Calculated properties

Formula & Space group & System & Theory & Remark & Result & observed \\
\hline
Ca1 Ni6 Si4 & #187 & - & phonons alone in r²SCAN, at 300 K & - & electron λ$_{mfp}$ (300 K, r2SCAN) 7.2 nm & - \\
Nd1 O3 Sc1 & #185 & - & PBE0 & 4f levels left out & E$_{g}$ (PBE0) 5.67 eV & Nd1 O3 Sc1 (Pnma): band gap 5.52 eV (film, ellipsometry) \\
SrZnBiH & P4/nmm & - & r²SCAN+rVV10 & - & ρ$_{calc}$ 6.86 g cm⁻³; E$_{hull}$ (compound itself excluded from the hull) 82 meV per atom; cohesive energy of the solid 2.68 eV/atom; N(E$_{F}$) 0.03 per eV per atom & - \\
Dy2PdCu & P21/m & - & r2SCAN & - & K$_{0}$ 82 GPa & - \\
La4 Te7 & #111 & - & Boltzmann equation in r²SCAN+rVV10 & without scattering by electrons; metallic, and in good metals electrons carry most of the heat; the lattice part leaves out scattering by electrons, so may be too high & κ$_{L}$,max/κ$_{L}$,min at 300 K (r2SCAN, BTE) 1.33; minimum over directions of the lattice thermal conductivity κ$_{l}$ at 300 K from r2SCAN Boltzmann transport 2.33 W/m-K; average lattice thermal conductivity at 300 K (r2SCAN+rVV10) 2.84 W/m-K & - \\
C1 Ca1 Rh3 & #221 & - & linear response in LDA & - & maximum Stoner product Iχ_0 0.58 & - \\
Hg2 S3 Zn1 & #9 & bands: hse06, direction: fastest, kelvin: 300, field: 100, length: 50 & ensemble Monte Carlo (on r²SCAN's valleys corrected by HSE06) & - & electron peak velocity v$_{peak}$ 2.14 10⁷ cm/s; field required for 90% of maximum electron velocity 25 kV/cm; average electron velocity over the first 50 nm at 100 kV/cm 3.57 10⁷ cm/s; electron mobility parallel to the electric field (Monte Carlo) 930 cm² V⁻¹ s⁻¹ & - \\
Al3 La1 O7 Sr1 & #35 & - & r2SCAN & - & modulus of rigidity 59 GPa; Young's modulus 151 GPa & - \\
chalcopyrite In$_{0.5}$Ga$_{0.5}$P & - & - & HSE06+D3 & - & calculated E$_{g}$ 2.2 eV & In0.5Ga0.5P (alloy, F-43m): band gap 1.9 eV (295 K) \\
18R-SnSe$_{2}$ & - & - & Boltzmann equation in r²SCAN+rVV10 & - & r2SCAN BTE coherent share of κ$_{lat}$ at 300 K 1.86 %; mean ratio of phonon line width to phonon frequency at 300 K (DFT-BTE, r2SCAN) 1.53 %; average lattice thermal conductivity at 300 K (r2SCAN+rVV10) 6.2 W/m-K & SnSe2 (P-3m1): thermal conductivity 6.9 W/(m K) (single crystal, in the basal plane, 300 K, laser flash) \\
Bi2 Ga4 O9 & #18 & temperature: 900, bands: hse06, carriers: electrons, doping: 19 & AMSET without the carriers' screening of phonons (r²SCAN's bands fitted to HSE06's, with spin-orbit coupling) & - & AMSET-calculated electron mobility μ$_{e}$ at 900 K 3 cm² V⁻¹ s⁻¹; AMSET electron mobility along the second-best axis at 900 K 3 cm² V⁻¹ s⁻¹; relative contribution of polar optical phonons to electron scattering in the pure crystal at 900 K 99 %; electron POP scattering rate at 900 K (undoped crystal) 702.3 per ps; μ$_{n}$ from AMSET at 900 K and 10¹⁹ electrons/cm³ 3 cm² V⁻¹ s⁻¹; AMSET n-type conductivity at 900 K for n = 10¹⁹ cm⁻³ 4 S/cm & - \\
BaWO$_{4}$-II & - & - & r²SCANh & - & volume per atom 15 Å3/atom & - \\